{"compound": "ScPbPI2", "space_group": "P-6m2, hexagonal", "method": "LDA", "remark": "doubtful: it includes the strain energy of another functional's geometry", "heat of formation [eV per atom]": -0.61}
{"compound": "NiAs-type CrTe", "system": "-2% biaxial strain in the (0001) plane", "method": "PBEsol", "perpendicular strain ε⊥ along the (0001) normal [%]": 1.936}
{"compound": "Cd3ZnTe2Se2", "space_group": "Amm2", "system": "-2.4% uniaxial strain along [001]", "method": "PET-OMAD-S+D3(BJ) (machine-learned potential)", "strain energy [meV per atom]": 1.322, "σ (uniaxial, tension positive) [GPa]": -0.574}
{"compound": "S", "space_group": "P3_221, trigonal", "system": "+3% uniaxial strain along [1-100], other dimensions held", "method": "PET-MAD-S 1.6+D3(BJ) (machine-learned potential)", "remark": "without LO-TO splitting", "ω_max(Γ) [cm-1]": 461, "experiment": "unstrained S (Fddd): highest zone-centre phonon = 476.8 cm⁻¹ (vibrational spectroscopy below 20 K)"}
{"compound": "T2-MgAl2C2", "system": "-1.6% biaxial strain in the (11-20) plane", "method": "PBEsol", "strain energy [meV per atom]": 5.887, "direction-averaged in-plane stress σip (positive for tension) [GPa]": -5.102}
{"compound": "BaS2", "space_group": "Cmmm, orthorhombic", "method": "PBE0", "computed Eg (direct) [eV]": 3.246}
{"compound": "HfZrNbN3", "space_group": "I4mm, tetragonal", "system": "-2% biaxial strain in the (110) plane", "method": "r2SCAN", "computed energy band gap [eV]": 0.00}
{"compound": "ordered K3Ta0.5Nb0.5Se8", "space_group": "C2, monoclinic", "system": "+2% biaxial strain in the (001) plane", "method": "PBE", "computed energy band gap [eV]": 0.52}
{"compound": "SbBiSe2Te", "space_group": "R3m, rhombohedral", "method": "r2SCAN+D3(BJ)", "volume per atom [A^3/atom]": 29.8}
{"compound": "calcite-type CdCO3", "system": "+1.5% biaxial strain in the (0001) plane", "method": "MS2", "harmonic average of the effective mass of holes over crystal directions [m₀]": 1.638}
{"compound": "Cs2HF", "space_group": "R-3m, rhombohedral", "system": "+2.4% uniaxial strain along [0001]", "method": "PBE", "volume per atom [A^3/atom]": 31.0}
{"compound": "Rb3Ta2NbO9", "space_group": "P-3m1", "system": "on the lattice of K3Ta2NbO9", "method": "PBE", "average nearest-neighbour interatomic distance [Å]": 2.180, "mean Rb-site bond distance (CN = 12) [Å]": 2.848}
{"compound": "Pb2NbSnO6", "space_group": "P4/mmm", "method": "PW91", "N(E) within ~0.2 eV of EF [states/eV per atom]": 0.343}
{"compound": "tetragonal Mn2Sb", "space_group": "P4/nmm, tetragonal", "method": "rVV10", "volume per atom [A^3/atom]": 16.8, "experiment": "volume = 18.17 Å³/atom (diffraction)"}
{"compound": "CaLa4CdSe8", "space_group": "I-4, tetragonal", "method": "PBE", "heat of formation [eV per atom]": -1.79}
{"compound": "PbTiO3", "space_group": "Amm2", "method": "PBE", "longest Pb bond length in the first coordination shell [Å]": 2.619}
{"compound": "NdFeNi4", "space_group": "P-6m2, hexagonal", "system": "-3.6% uniaxial strain along [0001], other dimensions held", "method": "PBEsol", "N(E) within ~0.2 eV of EF [states/eV per atom]": 3.053, "degree of spin polarisation around EF [%]": 51.51, "maximum spin magnetic moment on a single atom [μB]": 2.820, "strain energy [meV per atom]": 17.55, "σ (uniaxial, tension positive) [GPa]": -12.03}
{"compound": "IrCuAl", "space_group": "Imma, orthorhombic", "system": "at 12 GPa", "method": "PBEsol", "volume per atom [A^3/atom]": 13.2}
{"compound": "WSi", "space_group": "P-6m2, hexagonal", "method": "r2SCAN", "N(E) within ~0.2 eV of EF [states/eV per atom]": 0.305, "mean magnitude of the group velocity on the Fermi surface [10⁵ m/s]": 5.016, "free-carrier plasma energy averaged over all directions [eV]": 3.759, "Drude plasma frequency for light polarized in the basal plane [eV]": 3.390, "Drude plasma frequency for light polarized along c [eV]": 4.404, "(ρλ)_avg over directions [10⁻¹⁶ Ω m²]": 18.87}
{"compound": "BaCu", "space_group": "Pm-3m", "method": "r2SCAN+D4", "N(E) within ~0.2 eV of EF [states/eV per atom]": 0.906, "mean magnitude of the group velocity on the Fermi surface [10⁵ m/s]": 5.410}
{"compound": "CuO2", "space_group": "Fd-3m, cubic", "system": "at 2 GPa", "method": "PBE", "volume per atom [A^3/atom]": 11.5, "experiment": "CuO2 (Fmmm) at ambient pressure: volume = 18.93 Å³/atom (diffraction)"}
{"compound": "omega-Ti", "method": "GFN1-xTB (tight binding)", "volume per atom [A^3/atom]": 18.3, "experiment": "Ti (P63/mmc): volume = 17.66 Å³/atom (diffraction)"}
{"compound": "MoAsBr", "space_group": "P-6m2, hexagonal", "method": "rVV10", "volume per atom [A^3/atom]": 21.0}
{"compound": "HfTaB2", "space_group": "P4/mmm, tetragonal", "system": "on the lattice of HfTaC2", "method": "r2SCAN", "average nearest-neighbour interatomic distance [Å]": 2.267, "mean B-site bond distance (CN = 6) [Å]": 2.271}